Simulation summary

Formula & Space group & Case & Functional & Remark & Result & expt. \\
\hline
PbZn$_3$S$_2$Se$_2$ & No. 6 & in the HgZn$_3$S$_2$Se$_2$ lattice & r²SCAN & without LO-TO splitting & highest-frequency Γ mode without LO–TO splitting 355 cm^-1 & - \\
Pb2CGe & P63mc & - & GGA-PBEsol & without LO-TO splitting & highest-frequency Γ mode without LO–TO splitting 442 cm^-1 & - \\
BeZnS2 & Cm & - & B1WC & - & computed bandgap energy 4.03 eV & - \\
V2WTi & Fm-3m & at 3 GPa & r²SCAN & without LO-TO splitting & highest-frequency Γ mode without LO–TO splitting 262 cm^-1 & - \\
SrPbS$_2$ & No. 166 & - & r²SCAN & - & lowest ω$_{opt}$(Γ) (< 0 if imaginary) 52.73 cm^-1; directionally averaged lattice thermal conductivity κ$_L$ at 300 K 1.765 W/m·K; 300 K lattice thermal conductivity (LTC) transverse to the c axis 1.809 W/m·K; c-axis lattice thermal conductivity at 300 K 1.676 W/m·K; average lattice thermal conductivity of the isotopically pure crystal at 300 K 1.768 W/m·K & - \\
scandium orthotantalate (ScTaO$_4$) & No. 14 & - & WC & doubtful: it includes the strain energy of another functional's geometry & ΔH$_f$ -3.44 eV per atom & - \\
Cd$_2$Zn$_3$Te$_5$ & No. 119 & [100]–[001] shear strain: +3.6% & SOGGA & - & energy difference ΔE with respect to the unstrained lattice 3.051 meV/atom; shear stress τ 0.904 GPa & - \\
RaAu$_2$Cl$_6$ & No. 71 & - & vdW-DF-cx & - & average volume per atom 27.5 A^3/atom & - \\
Sr3AlO & Pm-3m & - & r²SCAN & without LO-TO splitting & highest-frequency Γ mode without LO–TO splitting 237 cm^-1 & - \\
Hf$_4$C$_2$SbTe & No. 187 & - & PET-OMat-S (machine-learned potential) & without LO-TO splitting & highest-frequency Γ mode without LO–TO splitting 541 cm^-1 & - \\
WNbMoAl & P4mm & - & vdW-DF3-opt1 & - & density of states N(E) averaged over approximately E$_F$ ± 0.2 eV 0.895 states/eV per atom & - \\
BaSrZn$_4$ & No. 191 & in the BaSrAu$_4$ lattice & HSE12 & - & computed bandgap energy 0.00 eV & - \\
In$_2$GaAsPSb & No. 8 & [100]–[010] shear strain: +1.12% & PET-MAD-S 1.6 (machine-learned potential) & - & lowest ω$_{opt}$(Γ) (< 0 if imaginary) 54.20 cm^-1 & - \\
molybdenum monophosphide (MoP) & No. 194 & - & HISS & without LO-TO splitting & highest-frequency Γ mode without LO–TO splitting 479 cm^-1 & MoP (P-6m2): highest zone-centre phonon = 409 cm⁻¹ (single crystal, Raman at room temperature) \\
SrSnS$_2$ & No. 166 & - & GGA-PBEsol & - & ΔH$_f$ -1.28 eV per atom & - \\
Y$_3$LuCo$_4$C$_4$ & No. 121 & - & r²SCAN & - & ΔH$_f$ -0.41 eV per atom & - \\